Simulation summary

V2GaC (R-3m)
functional: GGA-PBEsol
frequency of the lowest Γ-point optical mode (negative values denote imaginary frequencies): 131.2 cm-1
phonon-limited basal-plane resistivity at room temperature: 19.91 μΩ-cm
phonon-limited resistivity along the c axis at room temperature: 20.18 μΩ-cm
electron-phonon coupling parameter: 0.325
electron mean free path (EMFP) at room temperature: 6.477 nm

Ag2 Ba1 Si2 (I4/mmm), biaxial ε<sub>∥</sub> = +1%, (110) plane
functional: LDA (VWN)
mean density of states in a window of roughly ±0.2 eV centred on E<sub>F</sub>: 0.368 states/eV per atom

Al4 As1 N2 P1 (Pmm2)
functional: r²SCAN+rVV10
mean density of states in a window of roughly ±0.4 eV centred on E<sub>F</sub>: 0.097 states/eV per atom

Ga1 Ni1 P1 (F-43m)
functional: MACE-MPA-0 (machine-learned potential)
arithmetic mean of the Voigt and Reuss shear moduli: 22.67 GPa
modulus of elasticity (Hill average): 63.18 GPa
elastic stiffness c11: 128.6 GPa
elastic stiffness c12: 84.00 GPa
elastic stiffness c44: 22.91 GPa
ν<sub>VRH</sub>: 0.394

Cu1 Ta2 W2 (C2/m)
functional: HSE03+SOC
calculated bandgap energy: 0.00 eV

InCl2Br (C2/m), +1.5% shear strain between [010] and [001]
functional: PET-OMat-S+D3(BJ) (machine-learned potential)
remark: without LO-TO splitting
ω<sub>max</sub>(Γ): 269 cm-1

CsBeBrCl2 (Cc)
functional: HSE06
calculated bandgap energy: 6.40 eV

Sr2AgAuCo2Si4 (C222)
functional: HSEsol
V/N: 18.2 A^3/atom

Cd1 Cu2 S2 Se2 Si1 (Fmm2), under 0.5 GPa pressure
functional: HSE06
remark: without LO-TO splitting
ω<sub>max</sub>(Γ): 483 cm-1

ordered Cd<sub>0.5</sub>Zn<sub>0.5</sub>SiAs<sub>2</sub> (I-4), biaxial ε<sub>∥</sub> = -1%, (100) plane
functional: PET-MAD-S 1.6 (machine-learned potential)
remark: without LO-TO splitting
ω<sub>max</sub>(Γ): 390 cm-1

Cd2 Co2 Ge1 (P-3m1)
functional: TPSS
calculated bandgap energy: 0.00 eV

AgBO<sub>2</sub> (silver metaborate) (I-42d)
functional: GGA-PBEsol
static dielectric constant κ: 12.0

ZrTiPtS6 (P3m1)
functional: MGGAC
effective mass of electrons: 1.02 mₑ

Cu1 Y4 Zn1 (P4/mmm), constrained to the Y<sub>4</sub>AgZn lattice
functional: HSE06
frequency of the lowest Γ-point optical mode (negative values denote imaginary frequencies): 54.44 cm-1

N3 Y2 Zr1 (P-3m1), under 8 GPa pressure
functional: LDA
V/N: 12.6 A^3/atom

wurtzite beryllium telluride
functional: RPA@r²SCAN
ΔE<sub>f</sub>: -0.56 eV per atom

Pd8 Te1 (I4/mmm), uniaxial strain ∥ [001]: +1%
functional: r²SCAN
frequency of the lowest Γ-point optical mode (negative values denote imaginary frequencies): 59.21 cm-1

Ga<sub>2</sub>Te<sub>3</sub> (gallium(III) telluride) (C2/m)
functional: revM06
calculated bandgap energy: 2.17 eV
measured: Ga2Te3 (F-43m): band gap = 1.3 eV

Ge1 Ir3 (I4/mcm)
functional: GGA-PBEsol
compression modulus: 312 GPa

epsilon-triiron nitride
functional: r²SCAN+rVV10
V/N: 10.0 A^3/atom
measured: volume = 10.58 Å³/atom (diffraction)

CoAl (cobalt aluminide) (P4/mmm)
functional: GGA-PBEsol
bulk resistivity at room temperature: 3.7 μΩ-cm
measured: CoAl (Pm-3m): resistivity = 14 μΩ cm (295 K)

Ba1 Bi1 Hg1 K1 (F-43m)
functional: GGA-PBEsol
ΔE<sub>f</sub>: -0.63 eV per atom

O6 Sc1 Sr2 Ta1 (R-3)
functional: N12
remark: doubtful: it includes the strain energy of another functional's geometry
ΔE<sub>f</sub>: -3.14 eV per atom

CaYSe2 (P4/mmm)
functional: LDA
elastic Debye temperature θ<sub>D</sub>: 345.8 K